Computed values

PBEsol gives SrVBi2 (I4/mmm) a magnetic moment of 0.73 μB/atom.

PBEsol gives C1b MnNiSb a magnetic moment of 1.33 μB/atom. Measurements on it find a saturation moment per atom of 1.28 μB (C1b).

vdW-DF gives orthorhombic MnTiO₂Br₂ (Pmm2) (under biaxial strain of -1% in the (001) plane) a magnetic moment of 0.83 μB/atom.

WC predicts that cubic BaSrCrBiSe₆ (F4̄3m) has a magnetic moment of 0.26 μB/atom.

PBEsol predicts that double perovskite Ba₂FeMoO₆ (Fm3̄m) has a magnetic moment of 0.40 μB/atom. In experiments on it, the net moment is 0.39 μB/atom (give or take 0.1, with Fe on 1.5% of the Mo sites, at 5 K, by SQUID magnetometry, on a polycrystal).

HSE06 gives rhombohedral PbFe₂TiO₆ (R3) a magnetic moment of 0.00 μB/atom.

PBE gives rhombohedral CdMnSeTe (R3m) (antiferromagnetic order between adjacent (0001) planes) a magnetic moment of 0.00 μB/atom.

PBEsol predicts that monoclinic MnFe₂ (C2/m) (+1.2% strain applied along the [001] axis) has a magnetic moment of 0.00 μB/atom.

r2SCAN predicts that cubic CsMn₂F₆ (Fd3̄m) has a magnetic moment of 1.00 μB/atom.

PBEsol predicts that rhombohedral ErTaC₂ (R3̄m) has a magnetic moment of 0.70 μB/atom.

LDA predicts that tetragonal Mn₃Co₃Pt₂ (P4mm) (-2.4% strain applied along the [110] axis) (remark: not the ground state) has a magnetic moment of 1.92 μB/atom.

PBE gives FeCl2 (P42/mnm) (-1.6% biaxial strain in the (001) plane) (remark: not the ground state) a magnetic moment of 1.33 μB/atom. In experiments on unstrained FeCl2 (R-3m), the saturation moment per atom is 1.467 μB (single crystal, in a saturating field, 4.2 K, saturation magnetisation above the metamagnetic transition).